First-principles data

GGA-PBE run on SnZrSe4 (I-4, no. 82) finished: volume = 34.6 Å³ per atom
GGA-PBE run on TiMg (Pm-3m) finished: volume = 18.9 Å³ per atom
PET-MAD-S 1.6 (machine-learned potential) run on B2 MgAu (Pm-3m), at 5 GPa finished: volume = 16.6 Å³ per atom [measured: MgAu (Pm-3m) at ambient pressure: volume = 17.48 Å³/atom (diffraction)]
RPBE run on NbMo (Cmmm, no. 65) finished: volume = 17.1 Å³ per atom